Computed values

monoclinic Mg2Cd3TeS4 (P2_1, No. 4), light: lamp, lifetime: 1, gap: HSE06, bands: semilocal by a photovoltaic cell's simulation (drift-diffusion, with HSE06's gap and AMSET on r²SCAN's bands) → photovoltaic efficiency η under lamplight 2.6 %, open-circuit voltage under lamp illumination 1.57 V, short-circuit responsivity under the lamp spectrum 21 mA/W, FF under lamp light 80 %
MgBeSi2Sb4 (I-4) by HSE06 hybrid DFT → calculated direct band gap 1.39 eV
tetragonal CuPS3 (P4_2/mnm, No. 136) by r²SCAN+rVV10 → B0 34 GPa
GaSb by G0W0@HSE06 → lowest direct HSE06+G0W0 bandgap 0.95 eV, excess of the smallest direct quasiparticle bandgap over the fundamental one in one-shot GW from HSE06 0.00 eV [experiment: band gap 0.81 eV (zincblende, 4 K)]